| Crystal | Symmetry | Case | Functional | Remark | Result | lab value |
|---|---|---|---|---|---|---|
| YWN2 | P-1 | temperature: 300, grain: 20 | Boltzmann equation in r²SCAN | without scattering by electrons | directionally averaged lattice thermal conductivity κ_L at 300 K from the r2SCAN phonon BTE 13.37 W/m·K; r2SCAN BTE phonon thermal conductivity κ_ph in the direction of poorest heat conduction at 300 K 10.94 W/m·K; highest-to-lowest directional ratio of lattice thermal conductivity κ_l at 300 K obtained by solving the BTE with r2SCAN force constants 1.38; direction-averaged κ_L (r2SCAN, 300 K, 20 nm grains) 4.83 W/m·K | - |
| MgSb2Se4 | C2/m | temperature: 300 | Boltzmann equation in r²SCAN+rVV10 | - | directionally averaged lattice thermal conductivity κ_L at 300 K from the r2SCAN phonon BTE 1.60 W/m·K; lowest directional κ_L at 300 K (r2SCAN+vdW) 0.57 W/m·K; r2SCAN+rVV10 anisotropy ratio (max/min) of the lattice thermal conductivity at 300 K 5.2; r2SCAN+vdW average phonon linewidth-to-frequency ratio at 300 K 3.3 %; off-diagonal fraction κ_OD/κ_L at 300 K (BTE, r2SCAN) 10.73 % | - |
| Ba5Ga6O14 | P21/c | temperature: 300 | Boltzmann equation in r²SCAN | - | directionally averaged lattice thermal conductivity κ_L at 300 K from the r2SCAN phonon BTE 1.40 W/m·K; lattice thermal conductivity along the least conductive direction at 300 K (r2SCAN) 1.11 W/m·K; ratio of the largest to the smallest principal lattice thermal conductivity at 300 K calculated with r2SCAN 1.44; mean relative phonon linewidth at 300 K (r2SCAN) 2.7 %; off-diagonal fraction κ_OD/κ_L at 300 K (BTE, r2SCAN) 31.42 % | - |
| BaNiO3 (barium nickelate) | P63cm | temperature: 300, grain: 20 | Boltzmann equation in r²SCAN | - | directionally averaged lattice thermal conductivity κ_L at 300 K from the r2SCAN phonon BTE 14.87 W/m·K; r2SCAN BTE phonon thermal conductivity κ_ph in the direction of poorest heat conduction at 300 K 2.63 W/m·K; highest-to-lowest directional ratio of lattice thermal conductivity κ_l at 300 K obtained by solving the BTE with r2SCAN force constants 14.95; ⟨Γ/ω⟩ (phonon BTE, r2SCAN, 300 K) 1.48 %; off-diagonal fraction κ_OD/κ_L at 300 K (BTE, r2SCAN) 5.89 %; direction-averaged κ_L (r2SCAN, 300 K, 20 nm grains) 8.04 W/m·K | - |
| ordered Mg0.75Zn0.25Se | Pmn21 | temperature: 300 | Boltzmann equation in r²SCAN+rVV10 | - | directionally averaged lattice thermal conductivity κ_L at 300 K from the r2SCAN phonon BTE 11.69 W/m·K; r2SCAN BTE phonon thermal conductivity κ_ph in the direction of poorest heat conduction at 300 K 11.48 W/m·K; highest-to-lowest directional ratio of lattice thermal conductivity κ_l at 300 K obtained by solving the BTE with r2SCAN force constants 1.04; r2SCAN+vdW average phonon linewidth-to-frequency ratio at 300 K 0.8 %; off-diagonal fraction κ_OD/κ_L at 300 K (BTE, r2SCAN) 1.13 % | - |
| CuHg2AlTe4 | I-4 | temperature: 300 | Boltzmann equation in r²SCAN+rVV10 | - | directionally averaged lattice thermal conductivity κ_L at 300 K from the r2SCAN phonon BTE 1.17 W/m·K; r2SCAN BTE phonon thermal conductivity κ_ph in the direction of poorest heat conduction at 300 K 1.12 W/m·K; highest-to-lowest directional ratio of lattice thermal conductivity κ_l at 300 K obtained by solving the BTE with r2SCAN force constants 1.12; ⟨Γ/ω⟩ (phonon BTE, r2SCAN, 300 K) 4.29 %; off-diagonal fraction κ_OD/κ_L at 300 K (BTE, r2SCAN) 5.91 % | - |
| CuGeAsSe | Pca21 | temperature: 300 | Boltzmann equation in r²SCAN | - | directionally averaged lattice thermal conductivity κ_L at 300 K from the r2SCAN phonon BTE 7.03 W/m·K; r2SCAN BTE phonon thermal conductivity κ_ph in the direction of poorest heat conduction at 300 K 6.33 W/m·K; highest-to-lowest directional ratio of lattice thermal conductivity κ_l at 300 K obtained by solving the BTE with r2SCAN force constants 1.23; mean relative phonon linewidth at 300 K (r2SCAN) 1.6 %; off-diagonal fraction κ_OD/κ_L at 300 K (BTE, r2SCAN) 2.00 % | - |
| CsNdZnTe3 | Cmcm | temperature: 300 | Boltzmann equation in r²SCAN+rVV10 | - | directionally averaged lattice thermal conductivity κ_L at 300 K from the r2SCAN phonon BTE 0.93 W/m·K; r2SCAN BTE phonon thermal conductivity κ_ph in the direction of poorest heat conduction at 300 K 0.40 W/m·K; highest-to-lowest directional ratio of lattice thermal conductivity κ_l at 300 K obtained by solving the BTE with r2SCAN force constants 3.77; r2SCAN+vdW average phonon linewidth-to-frequency ratio at 300 K 2.8 %; relative coherence contribution to the lattice thermal conductivity at 300 K (dispersion-corrected r2SCAN) 9.84 % | - |
| Mg2HgZn2Se5 | C2 | temperature: 300, grain: 20 | Boltzmann equation in r²SCAN | - | directionally averaged lattice thermal conductivity κ_L at 300 K from the r2SCAN phonon BTE 2.52 W/m·K; r2SCAN BTE phonon thermal conductivity κ_ph in the direction of poorest heat conduction at 300 K 2.29 W/m·K; highest-to-lowest directional ratio of lattice thermal conductivity κ_l at 300 K obtained by solving the BTE with r2SCAN force constants 1.21; ⟨Γ/ω⟩ (phonon BTE, r2SCAN, 300 K) 1.72 %; off-diagonal fraction κ_OD/κ_L at 300 K (BTE, r2SCAN) 4.17 %; direction-averaged κ_L (r2SCAN, 300 K, 20 nm grains) 0.86 W/m·K | - |
| Cu2ZnGeTe2S2 | P1 | temperature: 300 | Boltzmann equation in r²SCAN | - | directionally averaged lattice thermal conductivity κ_L at 300 K from the r2SCAN phonon BTE 6.11 W/m·K; r2SCAN BTE phonon thermal conductivity κ_ph in the direction of poorest heat conduction at 300 K 5.86 W/m·K; highest-to-lowest directional ratio of lattice thermal conductivity κ_l at 300 K obtained by solving the BTE with r2SCAN force constants 1.13; ⟨Γ/ω⟩ (phonon BTE, r2SCAN, 300 K) 2.05 %; off-diagonal fraction κ_OD/κ_L at 300 K (BTE, r2SCAN) 1.29 % | - |
| 2H-WSe2 | P63/mmc | temperature: 300 | Boltzmann equation in r²SCAN+rVV10 | - | directionally averaged lattice thermal conductivity κ_L at 300 K from the r2SCAN phonon BTE 39.32 W/m·K; r2SCAN BTE phonon thermal conductivity κ_ph in the direction of poorest heat conduction at 300 K 2.73 W/m·K; highest-to-lowest directional ratio of lattice thermal conductivity κ_l at 300 K obtained by solving the BTE with r2SCAN force constants 21.08; ⟨Γ/ω⟩ (phonon BTE, r2SCAN, 300 K) 0.21 %; off-diagonal fraction κ_OD/κ_L at 300 K (BTE, r2SCAN) 0.08 % | thermal conductivity = 40 W/(m K) (in the basal plane, 295 K, time-domain thermoreflectance) |
| Bi3AlS6 | P21/m | temperature: 300 | Boltzmann equation in r²SCAN+rVV10 | - | directionally averaged lattice thermal conductivity κ_L at 300 K from the r2SCAN phonon BTE 1.33 W/m·K; r2SCAN BTE phonon thermal conductivity κ_ph in the direction of poorest heat conduction at 300 K 0.88 W/m·K; highest-to-lowest directional ratio of lattice thermal conductivity κ_l at 300 K obtained by solving the BTE with r2SCAN force constants 2.39; ⟨Γ/ω⟩ (phonon BTE, r2SCAN, 300 K) 4.43 %; off-diagonal fraction κ_OD/κ_L at 300 K (BTE, r2SCAN) 19.12 % | - |